Calculated properties

## AlSc2N3 in #164
LDA results
volume: 10 Å³/atom

## chalcopyrite CuInSe2 in I-42d
PBEsol results
remark: without LO-TO splitting
top optical phonon: 210 cm-1
experimental value: highest zone-centre phonon 212 cm⁻¹ (unpolarised far-infrared reflectivity)